Calculated properties

| compound | space group | system | experiment | functional | remark | highest zone-center phonon [cm-1] |
|---|---|---|---|---|---|---|
| lithium niobate-type MgTiO₃ | - | under biaxial strain of +2% in the (101̄0) plane, other dimensions fixed | unstrained MgTiO3 (R-3): highest zone-centre phonon 714 cm⁻¹ (powder, 293 K, Raman spectroscopy) | PBEsol | without LO-TO splitting | 761 |
| KB2NbO6 | R-3 | - | - | r²SCAN | without LO-TO splitting | 1224 |
| Cu₅Si | P6̄2m, hexagonal | -3% strain along the [112̄0] axis, no transverse cell relaxation | - | PBEsol | without LO-TO splitting | 309 |
| Tl₂LiIrCl₆ | I4/m, tetragonal | - | - | HSE12s | without LO-TO splitting | 337 |
| CsSnFBr₂ | P2₁/m, monoclinic | at 3 gigapascals | - | HSE06 | without LO-TO splitting | 449 |
| NbTaW₂Si₂ | Fmm2, orthorhombic | - | - | PBEsol | without LO-TO splitting | 466 |
| NaAgCl₂ | P4̄m2, tetragonal | - | - | PBEsol | without LO-TO splitting | 210 |
| SnS2 | Pbca | - | SnS2 (P-3m1): highest zone-centre phonon 339 cm⁻¹ (single crystal, room-temperature far-infrared reflectivity) | PET-MAD-S 1.6 (machine-learned potential) | without LO-TO splitting | 359 |
| InGaS2 | P21/m | +2.4% biaxial strain in the (010) plane, other dimensions held | - | LDA | without LO-TO splitting | 416 |
| Sr₂NiAuP₂ | P6̄m2, hexagonal | - | - | HISS | without LO-TO splitting | 287 |
| TlAlPAs | P4̄m2, tetragonal | - | - | PBEsol | without LO-TO splitting | 394 |
| In4SeS3 | Cm | +1% biaxial strain in the (100) plane, other dimensions held | - | HSE06+D3(BJ) | without LO-TO splitting | 316 |
| BaSeS | Cmcm, orthorhombic | - | - | LDA | without LO-TO splitting | 355 |
| ScCo₂In | Fm3̄m, cubic | - | - | HSE06 | without LO-TO splitting | 272 |
| K3F2Br | Immm | +3% uniaxial strain along [100] | - | r²SCAN | without LO-TO splitting | 234 |
| Rb₃ReO₄ | I4̄2m, tetragonal | cell parameters taken from Cs₃ReO₄ | - | r2SCAN+D3(BJ) | without LO-TO splitting | 833 |
| TaSi | I4₁md, tetragonal | cell parameters taken from TaAs | - | HSE06 | without LO-TO splitting | 378 |
| Na₂ThSb₂ | P3̄m1, trigonal | - | - | PBEsol | without LO-TO splitting | 176 |
| TiNbAl₂ | P4/mmm, tetragonal | - | - | r²SCAN | without LO-TO splitting | 329 |
| Ti₄NiPd | Cmmm, orthorhombic | - | - | r²SCAN | without LO-TO splitting | 322 |
| AsTe2 | C2/m | +1.5% shear strain between [001] and [010] | - | r²SCAN | without LO-TO splitting | 204 |
| Sc4Pt3 | R-3m | - | - | SevenNet-l3i5 (machine-learned potential) | without LO-TO splitting | 226 |
| CaIrN | P4₂/mmc, tetragonal | - | - | PET-OMAD-S (machine-learned potential) | doubtful: it relaxed to a cell whose proportions differ from the given one's by over 8%; without LO-TO splitting | 807 |
| CsICl₆ | R3̄m, rhombohedral | - | - | r²SCAN | without LO-TO splitting | 284 |
| Ta₈Ni₃C | P422, tetragonal | cell parameters taken from Ta₈Si₃C | - | MACE-MPA-0 (machine-learned potential) | without LO-TO splitting | 288 |
| CsAgS | P6₃/mmc, hexagonal | - | - | vdW-DF3-opt2 | without LO-TO splitting | 196 |
| Ti₂FeIr₂PdAl₂ | P4̄m2, tetragonal | - | - | PBEsol | without LO-TO splitting | 357 |
| HfNb₂TaC₄ | Pmmm, orthorhombic | - | - | PBEsol | without LO-TO splitting | 678 |
| BaAu₂Ga₂ | I4/mmm, tetragonal | [001] axis strained uniaxially by +2.25% | - | HSE06 | without LO-TO splitting | 159 |
| PtZn₂Ga | P4/mmm, tetragonal | - | - | PET-MAD-S 1.6 (machine-learned potential) | without LO-TO splitting | 233 |
| Sn₅SSe₄ | I4/mmm, tetragonal | - | - | HSE06 | without LO-TO splitting | 179 |
| NbS | I4₁md, tetragonal | - | - | HSE06 | without LO-TO splitting | 389 |